Formula & Symmetry & System & Method & Remark & Result & expt. \\
\hline
beta-trisilicon tetranitride & P6_3/m, No. 176 & (0001) surface plane, 4.4 Å thick & PBE & - & ionization energy 5.84 eV & - \\
Si3Ge5 & P-43m, No. 215 & - & PBEsol & - & formation energy per atom 0.02 eV per atom & - \\
LaB6 & Pm-3m & - & PBE+D3(BJ) & doubtful & DOS within ~0.4 eV of E_F 0.132 states/eV per atom & - \\
löllingite (iron diarsenide) & - & Mn atom occupying a Fe lattice site (MnFe), 1 in every 8 substituted & LDA & doubtful: it includes the strain energy of another functional's geometry & ΔE_sub 0.58 eV & - \\
NaLuO2 & I4_1/amd, No. 141 & (001) surface plane, 10.1 Å thick & PBE & - & ionization energy 4.34 eV & - \\
RhPtCu6 & P-6m2, No. 187 & - & PBE & - & DOS within ~0.4 eV of E_F 0.599 states/eV per atom & - \\
GeSiCSn & P3m1, No. 156 & (11-20) surface plane, 7.5 Å thick & PBEsol & - & CBM depth below vacuum 4.45 eV & - \\
Au2S3 (digold trisulfide) & Fdd2, No. 43 & - & PBE+D3 & doubtful: it includes the strain energy of another functional's geometry & formation energy per atom 0.10 eV per atom & - \\
PbCdTe2 & R-3m & (11-20) surface, 4.4 Å film & PBEsol & - & calculated minimum direct band gap 1.379 eV & - \\
IrCS4 & P2_1/c, No. 14 & - & PBEsol & - & a-axis length 6.939 Å; unit-cell edge length b 5.672 Å; lattice parameter c 5.708 Å; crystallographic density D_x 5.234 g/cm³; ⟨d_NN⟩ 1.893 Å; ∠(a, c) of the conventional cell 110.1 degrees & - \\
2H-WSSe & P6_3mc, No. 186 & neutral S on the W site (SW), periodic cell with 24 atoms & PBE+rVV10L & doubtful: the moment doesn't fit the electron count, so bands are partly filled on this k-mesh & calculated largest energy gap near the Fermi level 0.295 eV; calculated energy gap between occupied and unoccupied states 0.000 eV & WSSe (P3m1): optical gap = 1.84 eV (film, 1 layer, photoluminescence band centre) \\
Bi2BrICl4 & - & sheet & PBE+D3(BJ) & doubtful & ionization energy 7.27 eV & - \\
rock-salt caesium chloride & - & (110) surface plane, 22.5 Å thick & HSE06+D3(BJ) & - & calculated minimum direct band gap 5.339 eV & bulk CsCl (Pm-3m): band gap = 8.3 eV \\
SnSSe & - & neutral Se on the S site (SeS) (site 2 of 3) in a sheet, periodic cell with 27 atoms & HSE06 & doubtful & ionization energy 6.58 eV & - \\
EuGe2 (europium digermanide) & P6/mmm, No. 191 & (11-20) surface plane, 6.6 Å thick & PBE & - & largest on-site spin moment 6.580 μB & - \\
L10 NiFe & - & neutral Ni vacancy (VNi), Fe-rich case, periodic cell with 32 atoms & MACE-MPA-0 (machine-learned potential) & - & defect formation enthalpy ΔH_f 1.84 eV & - \\
In4PN3 & P-43m & - & PBE & - & K_0 98 GPa & - \\
Na3HfF8 & Cmcm, No. 63 & neutral H at an interstitial site (H_i), 24-atom simulation cell, with respect to the elemental phases & SevenNet-l3i5 (machine-learned potential) & - & defect formation enthalpy ΔH_f -3.57 eV & - \\
Zn3CoBr8 & - & sheet & LDA & doubtful: it includes the strain energy of another functional's geometry & mixing energy relative to isostructural CoBr2 and ZnBr2 sheets 0.391 meV/atom & - \\
InSb (indium monoantimonide) & P4/nmm, No. 129 & sheet, thickness 1 layer & PBE & doubtful & work function φ 4.55 eV & InSb (zincblende, F-43m): work function = 4.8 eV (300 K) \\
Al8Te4SeS3 & - & neutral Se on the Te site (SeTe) (site 1 of 2) in a sheet, periodic cell with 32 atoms & MS2 & - & ionization energy 5.49 eV & - \\
Nb2Cr2CN & P2_1/m, No. 11 & neutral Cr vacancy (VCr) (next to 1 C), periodic cell with 24 atoms & r²SCAN+rVV10 & - & DOS within ~0.4 eV of E_F 0.449 states/eV per atom & - \\
CrGeTe2 & Pnnm, No. 58 & (100) surface plane, 10.2 Å thick & PBE & - & work function φ 4.51 eV & - \\
Sb4Se3Te3 & Pm, No. 6 & sheet, 3-layer & r2SCAN & doubtful & ionization energy 5.28 eV & - \\